Simulation summary

ordered Sn0.5Si0.5O2 (C2221), uniaxial [100] strain of +2.4%, laterally clamped / PBE (remark: without LO-TO splitting) / highest zone-center phonon frequency: 1024 cm-1
ordered Al0.25Ga0.75P (P-43m), -1.5% biaxial strain parallel to (001) / PET-OMAD-S (machine-learned potential) (remark: without LO-TO splitting) / highest zone-center phonon frequency: 431 cm-1
InGaO3 (R3c), uniaxially strained by +4.5% along [0001] / r²SCAN (remark: without LO-TO splitting) / highest zone-center phonon frequency: 637 cm-1
AgZr2 (I4/mmm) / PET-OMAD-S (machine-learned potential) (remark: without LO-TO splitting) / highest zone-center phonon frequency: 203 cm-1
ScBi2AlO6 (R3) / SevenNet-l3i5 (machine-learned potential) (remark: without LO-TO splitting) / highest zone-center phonon frequency: 670 cm-1
ordered Hg0.2Zn0.8S (R3m) / Stillinger-Weber (force field) (remark: without LO-TO splitting) / highest zone-center phonon frequency: 463 cm-1
MgAl2O4 (Imma), +2.4% biaxial strain in the (010) plane, other dimensions held / rigid-ion Morse (force field) (remark: without LO-TO splitting) / highest zone-center phonon frequency: 827 cm-1; vs measured: unstrained MgAl2O4 (cubic spinel, Fd-3m): highest zone-centre phonon = 768 cm⁻¹ (single crystal, confocal Raman)
wurtzite indium antimonide, uniaxially strained by +1.5% along [1-100] / PET-OMAD-S (machine-learned potential) (remark: without LO-TO splitting) / highest zone-center phonon frequency: 172 cm-1; vs measured: unstrained InSb (zincblende, F-43m): highest zone-centre phonon = 179.6 cm⁻¹ (300 K, polarized micro-Raman)
zincblende zinc sulfide (F-43m) / PBEsol (remark: without LO-TO splitting) / highest zone-center phonon frequency: 282 cm-1; vs measured: highest zone-centre phonon = 277.5 cm⁻¹ (16 K, Raman scattering)
Cs2Sn2Cl3Br3 (P-4m2) / PET-OMat-S (machine-learned potential) (remark: without LO-TO splitting) / highest zone-center phonon frequency: 183 cm-1
ScTaAl2As2 (F222) / PET-OMAD-S (machine-learned potential) (remark: without LO-TO splitting) / highest zone-center phonon frequency: 391 cm-1
vanadium nitride (Fm-3m) / LDA (remark: without LO-TO splitting) / highest zone-center phonon frequency: 415 cm-1
ZnSe (Fm-3m) / SCAN (remark: doubtful; without LO-TO splitting) / highest zone-center phonon frequency: 25 cm-1; vs measured: ZnSe (zinc blende, F-43m): highest zone-centre phonon = 205 cm⁻¹ (powder, 300 K, Raman scattering)
BPS4 (I222) / CHGNet 0.3.0+D3(BJ) (machine-learned potential) (remark: doubtful: it relaxed to a cell whose proportions differ from the given one's by over 8%; without LO-TO splitting) / highest zone-center phonon frequency: 519 cm-1
hexagonal gallium nitride / PBE (remark: without LO-TO splitting) / highest zone-center phonon frequency: 654 cm-1; vs measured: highest zone-centre phonon = 692 cm⁻¹ (300 K, inelastic x-ray scattering)
ZrNb3Si2Ge2 (Pmm2) / PET-OMat-S (machine-learned potential) (remark: doubtful: it relaxed to a cell whose proportions differ from the given one's by over 8%; without LO-TO splitting) / highest zone-center phonon frequency: 343 cm-1
NbPbSi2Ge4 (Pm) / SevenNet-l3i5 (machine-learned potential) (remark: without LO-TO splitting) / highest zone-center phonon frequency: 354 cm-1
CoNiCu2 (R-3m) / MACE-MPA-0 (machine-learned potential) (remark: without LO-TO splitting) / highest zone-center phonon frequency: 252 cm-1
Mg2ZnO3 (P-3m1), -2% biaxial strain parallel to (0001) / PET-OMat-S (machine-learned potential) (remark: without LO-TO splitting) / highest zone-center phonon frequency: 619 cm-1
rutile-type manganese(II) fluoride / PET-OMat-S (machine-learned potential) (remark: without LO-TO splitting) / highest zone-center phonon frequency: 450 cm-1; vs measured: highest zone-centre phonon = 476 cm⁻¹ (polarized Raman scattering at room temperature)
Mg6O5S (P2/m) / MACE-MPA-0 (machine-learned potential) (remark: without LO-TO splitting) / highest zone-center phonon frequency: 559 cm-1
3R-copper indium oxide / PBEsol (remark: without LO-TO splitting) / highest zone-center phonon frequency: 656 cm-1; vs measured: highest zone-centre phonon = 678 cm⁻¹ (3-layer polytype, powder, Raman)
Hf2MoSi6 (I4/mmm) / MACE-MPA-0 (machine-learned potential) (remark: without LO-TO splitting) / highest zone-center phonon frequency: 341 cm-1
Cd3Se2Te (Cmc21) / PBEsol (remark: without LO-TO splitting) / highest zone-center phonon frequency: 187 cm-1
Sn4SiGeP8 (Pm) / PET-OMAD-S (machine-learned potential) (remark: without LO-TO splitting) / highest zone-center phonon frequency: 528 cm-1
Cd2SeTe (R3m), -1% biaxial strain in the (0001) plane / PBE (remark: without LO-TO splitting) / highest zone-center phonon frequency: 164 cm-1
ordered Cd0.25Hg0.75Se (P-43m), -0.5% biaxial strain parallel to (001) / PET-MAD-S 1.6 (machine-learned potential) (remark: without LO-TO splitting) / highest zone-center phonon frequency: 174 cm-1
Ni2PCl (P-4m2) / SevenNet-0 (machine-learned potential) (remark: doubtful: it relaxed to a cell whose proportions differ from the given one's by over 8%; without LO-TO splitting) / highest zone-center phonon frequency: 486 cm-1
BaAl2B2O7 (R32), +3% biaxial strain parallel to (0001) / PBEsol (remark: without LO-TO splitting) / highest zone-center phonon frequency: 1236 cm-1
Ba3O2Te (I4/mmm) / PBEsol (remark: without LO-TO splitting) / highest zone-center phonon frequency: 331 cm-1
InGa3AlP5 (R3m), +2.25% biaxial strain parallel to (0001) / PBEsol (remark: without LO-TO splitting) / highest zone-center phonon frequency: 442 cm-1
zincblende indium phosphide (F-43m), biaxially strained by +1% in the (001) plane, cell otherwise fixed / GFN1-xTB (tight binding) (remark: without LO-TO splitting) / highest zone-center phonon frequency: 322 cm-1; vs measured: unstrained InP (zinc blende, F-43m): highest zone-centre phonon = 305 cm⁻¹ (single crystal, 300 K, Raman scattering)